First-principles data

When BiSbSe3 (Immm) is calculated with PBEsol+D3(BJ) (remark: doubtful: it includes the strain energy of another functional's geometry), the energy of formation is -0.07 eV/atom.
When TaNbO5 (Pm) (+2% biaxial strain in the (010) plane, other dimensions held) is calculated with PBE (remark: doubtful), the hole mass (harmonic mean over directions) is 2.248 m_e.
We ran PBE on Ge2STe (Pm) and found that its volume is 26.5 Å³/atom.
We ran PBE on TaSbO5 (Pm, No. 6) and found that its lowest optical phonon at the zone centre (negative if imaginary) is 58.48 cm⁻¹, its mean electronic relative permittivity is 4.739 and its long-wavelength refractive index (mean over directions) is 2.177.
When HfCrN2 (P-6m2, No. 187) is calculated with PBEsol, the volume is 9.8 Å³/atom.
We ran PBE on Na (Im-3m) (at 2 GPa) and found that its density of states within about 0.2 eV of the Fermi level is 0.415 states/eV per atom, its mean Fermi velocity is 11.20 10⁵ m/s, its Drude plasma energy (mean over directions) is 6.519 eV and its resistivity times mean free path, ρλ (mean over directions) is 12.52 10⁻¹⁶ Ω m². Measurements on Na (Im-3m) at ambient pressure find a plasma energy of 5.91 eV (from optical plasma edge, core polarisation neglected).
When LaBiAl2O6 (R32) (+2% biaxial strain in the (0001) plane, other dimensions held) is calculated with HSE06@PBE, the theoretical smallest direct gap is 3.834 eV.
When ScAlO3 (R-3c, No. 167) (external pressure of 20 GPa) is calculated with r2SCAN, the hole mass (harmonic mean over directions) is 0.929 m_e.
When Li2MgSn (Fm-3m, No. 225) is calculated with PBE (remark: without LO-TO splitting), the top optical phonon is 329 cm-1.
We ran PBEsol on Pb2ZrSnO6 (Amm2, No. 38) (external pressure of 3 GPa) and found that its volume is 13.8 Å³/atom.
When B1 SrS ((110)-plane biaxial strain: +1.2%) is calculated with PBE, the density is 3.510 g/cm³, the mean distance to the nearest neighbour is 3.038 Å, the shortest distance from S to its first shell of neighbours is 3.038 Å, the longest distance from S to its first shell of neighbours is 3.067 Å and the strain normal to the (110) plane is -0.734 %. Experiment gives unstrained SrS (cubic, Fm-3m) a density of 3.7 g/cm³ (288 K).
When cubic GaAs is calculated with PBE+D3, the shear modulus (Hill average) is 40.71 GPa, the Young's modulus (Hill average) is 100.8 GPa, the elastic constant C11 is 101.9 GPa, the elastic constant C12 is 45.44 GPa and the elastic constant C44 is 52.01 GPa. When it is measured, the shear modulus is 48.8 GPa (zincblende, isotropic polycrystal average), the Young's modulus is 119 GPa (single crystal), the C11 is 118.8 GPa (zinc blende), the C12 is 53.76 GPa (300 K) and the C44 is 59.4 GPa (at room temperature, on a single crystal).